Computed values

With revPBE, we obtain for Ge2Sn (#12) a calculated E_gap of 0.00 eV. With DFT (LDA), we obtain for Ti3TaCo12 (R-3m) (-1.2% biaxial strain in the (0001) plane) a calculated E_gap of 0.00 eV. With PBE+D3(BJ), we obtain for Mo2Se3Te (#156) (uniaxial [11-20] strain of -0.5%) a calculated E_gap of 0.58 eV. In experiments on Mo2Se3Te (alloy, P63/mmc), the optical gap is 1.42 eV (1 layer, photoluminescence peak). With revPBE, we obtain for W2Ta2SSe7 (P3m1) a calculated E_gap of 0.00 eV. Calculations on GeTe2Zn (#140) (in the SnZnTe2 lattice) with DFT-PBEsol yield a calculated E_gap of 0.00 eV. Calculations on cinnabar mercuric telluride with GLLB-SC yield a calculated E_gap of 1.05 eV. In the lab, HgTe (phase not stated) shows a band gap of 0.0 eV (zero-gap material). With DFT-PBEsol, we obtain for AgPtTa3W3 (#47) (under biaxial strain of -2.25% in the (001) plane) a calculated E_gap of 0.00 eV. Calculations on zinc-blende InP (F-43m) with HSE06@PBE yield a calculated E_gap of 1.33 eV. Experiment gives InP (F-43m) a band gap of 1.42 eV (zincblende, direct). With HSE06@PBE, we obtain for AlF6Ga (#148) (under biaxial strain of +2.25% in the (0001) plane) a calculated E_gap of 7.91 eV. With DFT-PBE, we obtain for a sheet of tellurium dioxide (TeO2) a calculated E_gap of 2.60 eV. With HSE06@PBE, we obtain for polar orthorhombic zirconium dioxide (under biaxial strain of +2% in the (001) plane) a calculated E_gap of 5.87 eV. Measurements on unstrained ZrO2 (P21/c) find a band gap of 5.5 eV. With PW91, we obtain for Ge6STe5 (#1) (under biaxial strain of +1.5% in the (001) plane) a calculated E_gap of 0.35 eV. With RPBE, we obtain for O4SnW (#52) a calculated E_gap of 0.89 eV. In the lab, it shows a band gap of 1.7 eV (α, approximate). Calculations on germanium(IV) nitride (Ge3N4) (#159) with HSE06@PBE yield a calculated E_gap of 3.71 eV. Calculations on GeSi2Sn (#156) (at 2 GPa) with DFT (r2SCAN) yield a calculated E_gap of 0.15 eV. With WC, we obtain for GeHfO8Zr2 (#1) a calculated E_gap of 3.85 eV.